According to DFT-r2SCAN, Co8 Ir15 Zn9 (space group P3m1) has a formation energy of -0.1 eV/atom. At the DFT-r2SCAN level, La3ZnAlO7 (space group P63) shows a formation energy of -3.3 eV/atom. At the r2SCAN+rVV10 level, antifluorite Rb2O shows a formation energy of -1.1 eV/atom. Experiment gives it a formation enthalpy of -78.9 kcal/mol (marked doubtful in source). At the DFT-PBEsol level, Be2 Cl3 F1 (space group I4_1/acd) shows a formation energy of -1.9 eV/atom. According to r2SCAN+rVV10, Al1 Cd1 Li1 Mg2 S5 (space group Cc) has a formation energy of -1.4 eV/atom. According to DFT-r2SCAN, As3 Ga4 Ge1 (space group P-43m) has a formation energy of -0.3 eV/atom. According to r2SCAN+rVV10, Ge2 K2 O7 Si1 (space group P-42_1m) has a formation energy of -2.2 eV/atom. According to DFT-r2SCAN, Mg2ScTaO6 (space group R3) has a formation energy of -3.3 eV/atom. According to DFT-r2SCAN, Al4 Au1 Na3 O24 Si8 (space group P2) has a formation energy of -2.9 eV/atom. At the DFT-r2SCAN level, Sn(PO4)(OH)·H2O (space group P-1) shows a formation energy of -1.7 eV/atom. According to DFT-r2SCAN, cubic AlN (space group F-43m) has a formation energy of -1.6 eV/atom. As measured, AlN (P63mc) has a formation enthalpy of -318 kJ/mol (298 K, Kubaschewski thermochemical tables). At the DFT-HSE06 level, B1 N1 (space group R3m) shows a formation energy of -1.3 eV/atom. Experiment gives B1 N1 (phase not stated) a formation enthalpy of -251 kJ/mol (298 K, fluorine bomb calorimetry). At the r2SCAN+rVV10 level, Pb1 S4 Sn1 Ta2 (space group Cm) (no spin) shows a formation energy of -0.9 eV/atom. At the DFT-PBEsol level, Cs5 Nb14 O20 (space group I4/mmm) shows a formation energy of -2.2 eV/atom. According to DFT-r2SCAN, K2NaSbO4 (space group P2/c) has a formation energy of -1.7 eV/atom. According to r2SCAN+rVV10, Al4 Ga1 S4 Se4 (space group F-43m) has a formation energy of -0.9 eV/atom. At the DFT-r2SCAN level, Mg5Pt6Hg (space group P4/mmm) shows a formation energy of -0.8 eV/atom. At the DFT-r2SCAN level, Mg3(BO3)2 (space group Pnnm) shows a formation energy of -2.9 eV/atom. According to DFT-r2SCAN, Ag4 As4 Ca3 S12 Zn1 (space group R3) has a formation energy of -0.8 eV/atom. At the DFT-r2SCAN level, Ti3NbIn2N2 (space group P3m1) shows a formation energy of -1.1 eV/atom. According to DFT-r2SCAN, Al5 Ni1 Ru4 (space group P4/m) has a formation energy of -0.7 eV/atom. At the r2SCAN+rVV10 level, Cs9 S32 Sc20 (space group P-3m1) shows a formation energy of -2.1 eV/atom. According to DFT (LDA), Co1 Ir2 (space group P6_3/mmc) has a formation energy of 0.0 eV/atom. At the DFT-r2SCAN level, Al1 In1 S4 Si1 (space group I222) shows a formation energy of -0.9 eV/atom.